First-principles data

Compound & Space group & Functional & V/N [Å^3/atom] & measured \\
\hline
TaNi6Ga & P4/mmm & DFT-r2SCAN & 11.5 & - \\
AgHgTeI & R3m & r2SCAN+rVV10 & 35.0 & - \\
CaAuZn & Pnma & DFT-r2SCAN & 21.1 & - \\
La2RuSn4 & Amm2 & DFT-r2SCAN & 27.1 & - \\
Li6Np2O7 & P-1 & r2SCAN+U & 12.3 & - \\
LaMg4Al2 & Cmmm & DFT-r2SCAN & 23.8 & - \\
La8GaGe2 & C2/m & DFT-r2SCAN & 30.7 & - \\
NaSnBrF2 & P21/m & DFT-r2SCAN & 20.7 & - \\
C16H21BrO & P21 & r2SCAN+rVV10 & 9.0 & - \\
Cs4HSeCl & I4mm & r2SCAN+rVV10 & 39.3 & - \\
Ti3C2As & P63/mmc & DFT-r2SCAN & 12.2 & - \\
Tl3La3HfS8 & R-3m & r2SCAN+rVV10 & 29.2 & - \\
BaCuZn4 & C2/m & DFT-r2SCAN & 20.4 & - \\
W2CoRh & I4/mmm & DFT-r2SCAN & 13.9 & - \\
KLuFeO3 & Cmcm & r2SCAN+U & 16.5 & - \\
CaNiIO6 & P312 & DFT-r2SCAN & 12.4 & - \\
Sc6RhAl5 & Cmmm & DFT-r2SCAN & 18.8 & - \\
Cs3Ag2PuCl9 & P-3m1 & r2SCAN+rVV10 & 29.8 & - \\
Rb3TlCu2F9 & P-3m1 & DFT-r2SCAN & 15.4 & - \\
CaCoAuP & P4/nmm & DFT-r2SCAN & 18.1 & - \\
Ra2MnCl6 & P21/c & r2SCAN+U+rVV10 & 29.1 & - \\
BiInBr4 & C2/c & r2SCAN+rVV10 & 36.4 & - \\
C18H6F18N2 & P-1 & r2SCAN+rVV10 & 10.4 & volume 11.07 Å³/atom (100 K, diffraction) \\
Sc3As2Te & I4/mmm & DFT-r2SCAN & 22.1 & - \\